compound, space group, system, observed, method, remark, atomic volume [A^3/atom]
MoSeS, C2/m, +2% biaxial strain in the (100) plane, -, LDA, -, 18.9
FeAl (iron monoaluminide), "Pm-3m, No. 221", under biaxial strain of +0.8% in the (001) plane, unstrained FeAl (Pm-3m): volume 12.32 Å³/atom (diffraction), EAM (force field), -, 13.5
Ti4CoAlN2, "P-6m2, No. 187", uniaxially strained by -1.5% along [0001], -, GGA-PBEsol, -, 12.0
YAl3O6, "R3, No. 146", uniaxially strained by +0.8% along [0001], -, GGA-PBEsol, -, 9.7
BiSbSTe2, R3m, -, -, LDA, -, 29.3
WTiMo2Te8, "Pmm2, No. 25", uniaxially strained by -1.5% along [100], -, rev-vdW-DF2, -, 25.4
tetragonal perovskite barium metatitanate, -, pressure: 4 GPa, "BaTiO3 (P4mm) at ambient pressure: volume 12.81 Å³/atom (298 K, diffraction)", PBEsol+U, doubtful, 12.6
SrPbTi2O6, "P4/mmm, No. 123", under biaxial strain of +1% in the (001) plane, -, GGA-PBE, -, 12.5
AuCu2Sn3, Cm, -1.5% biaxial strain in the (001) plane, -, GGA-PBE, -, 20.6
SnMgS2, "P4mm, No. 99", -, -, vdW-DF-cx, -, 23.9
Sr3PbF8, "Pm-3m, No. 221", -, -, SevenNet-0 (machine-learned potential), -, 17.0
MgZn4O5, C2/m, +1.5% uniaxial strain along [001], -, PET-OMAD-S (machine-learned potential), -, 9.7